Computed values

When HfMn<sub>3</sub>Fe<sub>3</sub>Si<sub>5</sub>Ge (space group P1) is calculated with GGA-PBEsol (remark: not the ground state), the calculated VBM–CBM gap is 0.00 eV.

When a (110) slab of Cr<sub>2</sub>In (space group I4/mmm) (10.6 Å thick film) is calculated with LDA, the calculated VBM–CBM gap is 0.00 eV.

We ran GGA-PBEsol on a two-dimensional crystal of ordered PbS<sub>0.5</sub>Se<sub>0.5</sub> and found that its calculated VBM–CBM gap is 1.30 eV.

When NbVO5 (space group Cm) is calculated with r²SCAN, the calculated VBM–CBM gap is 2.10 eV.

We ran r²SCAN on a slab cut parallel to the (110) plane of Cs<sub>2</sub>WCl<sub>6</sub> (approximately 7 Å thick) and found that its calculated VBM–CBM gap is 0.00 eV.

We ran HSE on ordered K<sub>0.5</sub>Na<sub>0.5</sub>H (space group P4/mmm) and found that its calculated VBM–CBM gap is 3.47 eV.

We ran GGA-PBE on Y2Sc4AlN7 (space group Imm2) and found that its calculated VBM–CBM gap is 0.22 eV.

We ran GGA-PBE on SnSi<sub>5</sub>Ge<sub>3</sub>C<sub>3</sub> (space group Pm) and found that its calculated VBM–CBM gap is 0.00 eV.

In experiments on bulk Cs2O (R-3m), the optical gap is 1.65 eV (an indirect edge, at 4.2 K, by optical absorption). When a (11-20) slab of anti-CdCl2-type Cs<sub>2</sub>O (18.6 Å thick film) is calculated with BLYP, the calculated VBM–CBM gap is 0.54 eV.

Measurements on ZrSiO4 (I41/amd) find a band gap of 7.1 eV (estimate from synchrotron-excited luminescence spectra). When ZrSiO<sub>4</sub> (space group F-43m) is calculated with HSE06@PBE, the calculated VBM–CBM gap is 6.46 eV.

In the lab, Hf0.5Ti0.5O2 (orthorhombic, Pbcn) shows an optical gap of 3.42 eV (nanostructure, nanocrystalline sputtered film, allowed indirect transition, optical transmission). When a (100) slab of ordered Hf<sub>0.5</sub>Ti<sub>0.5</sub>O<sub>2</sub> (space group C2) (7.3 Å thick film) is calculated with HSEsol, the calculated VBM–CBM gap is 4.69 eV.

We ran HSE on a (110) slab of SrCaPBr (space group P4/mmm) (12.3 Å thick film) and found that its calculated VBM–CBM gap is 1.19 eV.

When InGaAl₃B₃N₈ (space group Pm) is calculated with HSE, the calculated VBM–CBM gap is 3.62 eV.

As measured, bulk Sc (P63/mmc) has a band gap of 0 eV (a metal, no gap). When a (0001) slab of hcp Sc (space group P6<sub>3</sub>/mmc) (20.3 Å thick film) is calculated with GGA-PBEsol, the calculated VBM–CBM gap is 0.00 eV.

Experimentally, bulk TaNO (P21/c) has a band gap of 2.5 eV. We ran AM05 on a (010) slab of beta-TaNO (10.1 Å thick film) (remark: doubtful) and found that its calculated VBM–CBM gap is 0.00 eV.

We ran PBE+D3 on a (110) slab of chalcopyrite MgSnAs<sub>2</sub> (10.8 Å thick film) and found that its calculated VBM–CBM gap is 0.83 eV.